HgSiS (space group Pmn21, no. 31) by PET-OMAD-S (machine-learned potential) (remark: without LO-TO splitting) => highest-frequency Γ mode without LO–TO splitting 357 cm-1
Hf4O (space group Pm-3m) by DFT-LDA (remark: without LO-TO splitting) => highest-frequency Γ mode without LO–TO splitting 492 cm-1
ordered Cd0.25Hg0.75Te (space group Amm2, no. 38), [001]–[100] shear strain: +1.8% by PET-MAD-S 1.6 (machine-learned potential) (remark: without LO-TO splitting) => highest-frequency Γ mode without LO–TO splitting 141 cm-1
NbTa3AsN3 (space group Cm, no. 8) by PET-OMAD-S (machine-learned potential) (remark: without LO-TO splitting) => highest-frequency Γ mode without LO–TO splitting 533 cm-1
Ba2ScZrO6 (space group Fm-3m) by GGA-PBEsol (remark: without LO-TO splitting) => highest-frequency Γ mode without LO–TO splitting 743 cm-1
Sb3AlPAs3 (space group R3m, no. 160) by DFT-LDA (remark: without LO-TO splitting) => highest-frequency Γ mode without LO–TO splitting 391 cm-1
BiCdO2I (space group I4mm, no. 107) by MACE-MPA-0 (machine-learned potential) (remark: without LO-TO splitting) => highest-frequency Γ mode without LO–TO splitting 440 cm-1
MgCu2GeSe4 (space group I-4, no. 82) by GGA-PBEsol (remark: without LO-TO splitting) => highest-frequency Γ mode without LO–TO splitting 288 cm-1
rhombohedral Bi2Se3, -4.5% axial strain along [0001] at fixed cross-section by rVV10 (remark: without LO-TO splitting) => highest-frequency Γ mode without LO–TO splitting 174 cm-1 [expt.: unstrained Bi2Se3 (rhombohedral, R-3m): highest zone-centre phonon 174 cm⁻¹ (Raman spectroscopy)]
ZnCu2GeSe4 (space group I-4, no. 82) by PET-OMat-S (machine-learned potential) (remark: without LO-TO splitting) => highest-frequency Γ mode without LO–TO splitting 242 cm-1
PbCaSr2Te4 (space group P2/m, no. 10), +1.5% axial strain along [001] at fixed cross-section by GGA-PBEsol (remark: without LO-TO splitting) => highest-frequency Γ mode without LO–TO splitting 173 cm-1
ordered In0.4Al0.6Sb (space group R-3m, no. 166) by MACE-MPA-0 (machine-learned potential) (remark: without LO-TO splitting) => highest-frequency Γ mode without LO–TO splitting 188 cm-1
ZnAu3Ag2 (space group P4/mmm, no. 123), at the lattice parameters of Ag2Pd3Zn by PET-OMat-S (machine-learned potential) (remark: without LO-TO splitting) => highest-frequency Γ mode without LO–TO splitting 195 cm-1
AgF (space group P63/mmc), +2.4% biaxial strain in the (0001) plane by PET-OMat-S (machine-learned potential) (remark: without LO-TO splitting) => highest-frequency Γ mode without LO–TO splitting 285 cm-1
ordered Sr0.75Ca0.25Br2 (space group I4/mmm, no. 139) by WC (remark: without LO-TO splitting) => highest-frequency Γ mode without LO–TO splitting 168 cm-1
beta-MoB, (100) plane strained biaxially by +3.6%, remaining dimensions unchanged by GGA-PBEsol (remark: without LO-TO splitting) => highest-frequency Γ mode without LO–TO splitting 606 cm-1